First-principles data

GGA-PBEsol predicts that CuIn2S4 in Fd-3m has a volume of 20.4 Å3/atom.

PBEsol+D3 predicts that copper indium telluride in I-42d has a volume of 29.4 Å3/atom. As measured, it has a volume of 29.33 Å³/atom (diffraction).

PET-OMat-S (machine-learned potential) predicts that NbO₁₀V₃ in Amm2 has a volume of 15.5 Å3/atom.

PBE+D3(BJ) predicts that GaIn₃Se₃Te in P3m1 has a volume of 29.4 Å3/atom.

PET-MAD-S 1.6 (machine-learned potential) gives As₆In₁₀P₃Sb in P1 a volume of 28.2 Å3/atom.

DFT-LDA gives C in R-3m (remark: doubtful: the cell's symmetry or starting geometry may have kept it from a lower structure) a volume of 8.8 Å3/atom. Experimentally, C (Fd-3m) has a volume of 5.67 Å³/atom (323 K, diffraction).

DFT-LDA gives rhombohedral bismuth selenide a volume of 27.2 Å3/atom. In the lab, it shows a volume of 28.38 Å³/atom (diffraction).

EAM (force field) gives CuAl3 in C2/m a volume of 15.5 Å3/atom.

PET-OMat-S (machine-learned potential) predicts that Fe4GeSi3 in R3 has a volume of 11.4 Å3/atom.

BLYP predicts that Nb₂Ru₅Ti₃ in P2/m has a volume of 15.8 Å3/atom.

GGA-PBEsol predicts that AlAs₂Ga₂P in I-4m2 has a volume of 21.9 Å3/atom.

PET-OMAD-S+D3(BJ) (machine-learned potential) gives GaInN₂ in P3m1 a volume of 13.2 Å3/atom.

GGA-PBE predicts that CdZnGe2O6 in R3 has a volume of 11.8 Å3/atom.

MACE-MPA-0 (machine-learned potential) gives AgAu in P-6m2 a volume of 18.0 Å3/atom.

GGA-PBE gives NiRuSi₂Zr in I-4m2 a volume of 14.7 Å3/atom.

GGA-PBE predicts that Ga₂InN₃ in Cm has a volume of 13.1 Å3/atom.

TPSS predicts that Au3AgCu2Sn2 in Pm has a volume of 17.4 Å3/atom.

PET-MAD-S 1.6 (machine-learned potential) gives niobium phosphide in P-6m2 a volume of 16.0 Å3/atom.

GGA-PBE gives Na3Sc3Ag6AsP5 in P3 a volume of 18.7 Å3/atom.

PET-MAD-S 1.6 (machine-learned potential) predicts that MoV4Si3 in I4/mcm has a volume of 13.3 Å3/atom.

PET-OMAD-S (machine-learned potential) predicts that Al₃N₄Y in Cm has a volume of 12.2 Å3/atom.

GGA-PBE gives AlGaO₃ in Cm a volume of 10.3 Å3/atom.

GGA-PBE gives Ge₄Si in Imm2 a volume of 23.3 Å3/atom.

PET-OMat-S (machine-learned potential) gives NiCu2 in Immm a volume of 11.4 Å3/atom.